Q: What does Boltzmann equation in r2SCAN give for Ag3Pd6Te (P21/m, no. 11)?
A: The ratio of coherence conductivity κ_c to total lattice thermal conductivity κ_L at room temperature (BTE with the r2SCAN functional) is 34.81 % and the r2SCAN BTE mode-averaged phonon linewidth normalized by frequency at room temperature is 3.84 %.

Q: What does hybrid DFT (HSE06) give for Ce2K2Se5 (Cmce, no. 64)?
A: The calculated direct gap E_g^dir is 1.15 eV.

Q: What does DFT (r2SCAN) give for CdHf (P4/nmm, no. 129)?
A: The density ρ is 11.34 g/cm3, the energy above the convex hull of competing phases is -13 meV per atom, the cohesion energy is 3.81 eV/atom and the Fermi-level density of states is 0.50 per eV per atom.

Q: What does DFT (r2SCAN) give for TlBS3 (P21/c, no. 14)?
A: The V/N is 22.1 Å³/atom.
Experimentally, it has a volume of 21.44 Å³/atom (diffraction).

Q: What does an optimally tuned hybrid (PBE-based) give for AlCuTeSe (Cc, no. 9)?
A: The tuned short-range Fock exchange fraction α is 26.2 % and the quadratic spread of the Wannier function used to tune the functional is 4.47 Å².

Task: estimate the r2SCAN with spin-orbit coupling result for C40 tantalum disilicide.
Answer: Fermi-surface-averaged spin splitting in r²SCAN 70 meV

Q: What does DFT (r2SCAN) give for ZrFe4Al (F-43m)?
A: The bulk elastic modulus is 132 GPa.

Q: What does r2SCAN+rVV10 give for TiTe3 (P21/m)?
A: The density ρ is 6.56 g/cm3, the energy above the convex hull of competing phases is 40 meV per atom, the cohesion energy is 3.69 eV/atom and the Fermi-level density of states is 0.34 per eV per atom.

Task: estimate the DFT (r2SCAN) result for In3HgIr (Pm-3m, no. 221).
Answer: bulk elastic modulus 67 GPa

Task: estimate the DD-r2SCANH with spin-orbit coupling result for MgY2Se4 (Fd-3m, no. 227).
Answer: calculated bandgap energy 2.66 eV

Task: estimate the isotropic Eliashberg theory in PBEsol, with spin-orbit coupling result for Nb2Te (P4/nmm).
Answer: T_c obtained from the isotropic Eliashberg equations with spin–orbit coupling (SOC) 9.9 K

Task: estimate the hybrid DFT (HSE06) result for MgCrO4 (magnesium chromate(VI)) (Cmcm, no. 63).
Answer: calculated bandgap energy 3.78 eV

Task: estimate the ensemble Monte Carlo (on r2SCAN's valleys corrected by HSE06, with an input set by hand) result for Cu2SiSe3 (Cc, no. 9) (bands: hse06, direction: fastest, kelvin: 300, field: 20, length: 50, mass: 0.25) (remark: with an input chosen by hand).
Answer: maximum electron drift velocity 0.95 10⁷ cm/s, electric field to reach 90% of the maximum electron drift velocity 21 kV/cm, drop in electron drift velocity from its peak to its value at twice the peak field 18 %, v_drift (electrons, F = 20 kV/cm) 0.824 10⁷ cm/s, ensemble-averaged electron energy at a field strength of 20 kV/cm 0.077 eV and transient electron drift velocity averaged over the initial 50 nm at 20 kV/cm 0.71 10⁷ cm/s

Task: estimate the r2SCAN+rVV10 result for BiAgP2S6 (P-1, no. 2).
Answer: V/N 21.9 Å³/atom
As measured, it has a volume of 21.67 Å³/atom (293 K, diffraction).

Q: What does DFT (r2SCAN) give for CaB4O7 (Pmn21)?
A: The maximum directional lattice thermal conductivity at room temperature from the Boltzmann transport equation with r2SCAN is 10.48 W/(m K).

Q: What does PBE0 give for ordered Mg0.75Zn0.25O (I4/mmm, no. 139)?
A: The electronic band gap at the PBE0 level is 5.15 eV.

Q: What does hybrid DFT (HSE06) give for Al5CuS8 (F-43m, no. 216)?
A: The calculated direct gap E_g^dir is 2.51 eV.

Task: estimate the HSEsol result for Ba2OTe (P4/nmm, no. 129).
Answer: calculated bandgap energy 2.51 eV
In experiments on it, the band gap is 2.93 eV (single crystal, optical absorption edge).

Task: estimate the DFT (PBEsol) result for Sc4CSb2 (I4/mmm, no. 139).
Answer: V/N 20.3 Å³/atom

Q: What does DFT (r2SCAN) give for Mn4Y3LaSi4 (P4mm, no. 99)?
A: The maximum local magnetic moment is 3.61 Bohr magnetons, the saturation magnetization is 0.00 T, the magnitude of the spin polarization at the Fermi level is 0.00 % and the energy advantage of parallel spin alignment over the best alternative arrangement is -188 meV per magnetic atom.

Task: estimate the r2SCAN+rVV10 result for Na2Se2 (disodium diselenide) (P63/mmc, no. 194).
Answer: elastic shear modulus 14 GPa and Young modulus 36 GPa

Task: estimate the r2SCAN+rVV10 result for the (10-14) face of NaSbTe2 (R-3m, no. 166).
Answer: VBM depth below vacuum 4.71 eV

Q: What does r2SCAN+rVV10 give for Mg2CdZnSe4 (I-42m)?
A: The V/N is 25.6 Å³/atom.

Q: What does r2SCANh give for LaB3O6 (C2/c)?
A: The high-frequency dielectric constant is 3.06, the lowest zone-center optical phonon frequency is 107 1/cm and the top of the phonon spectrum at Γ with the LO–TO correction applied is 1571 1/cm.

Q: What does DFT (r2SCAN) give for Sm2NiAs2 (P63/mmc)?
A: The heat of formation is -1.42 eV/atom.

Task: estimate the linear response in PBEsol result for In3Pd2Ba (Cmcm, no. 63).
Answer: λ_e-ph 0.43

Task: estimate the DFT (r2SCAN) result for In2AgAsSe2 (I-4m2, no. 119).
Answer: bulk elastic modulus 52 GPa

Q: What does Meep, on r2SCAN give for Al4Co5Fe (P4/mmm, no. 123)?
A: The dense-line contrast of the mask is 97.6 % and the mask ΔBF between two pitches is 5.7 nm.

Q: What does G₀W₀@r2SCAN give for TaVO5 (Pnma)?
A: The G0W0 Fermi surface complexity factor for electrons is 1, the G0W0 electron effective mass along the lightest direction is 0.67 m_e, the G₀W₀ conduction-band effective mass in the heavy-mass direction is 0.95 m_e, the assured G₀W₀ conduction-band complexity factor is 1 and the assured m*_DOS,e (G₀W₀) is 0.81 m_e.

Task: estimate the DFT (r2SCAN) result for Sc5AsS5 (C2/m).
Answer: magnetic moment per atom 0.00 μB/atom

Task: estimate the Boltzmann equation in the hybrid HSE06 result for Fe2SiO4 (Pnma).
Answer: relative coherence contribution to the lattice thermal conductivity at room temperature (BTE, HSE06) 14.90 % and mode-averaged relative phonon linewidth ⟨Γ/ω⟩ (HSE06 + BTE, 300 K) 3.22 %

Q: What does r2SCAN+rVV10 give for PdSb2 (Pa-3)?
A: The heat of formation is -0.35 eV/atom.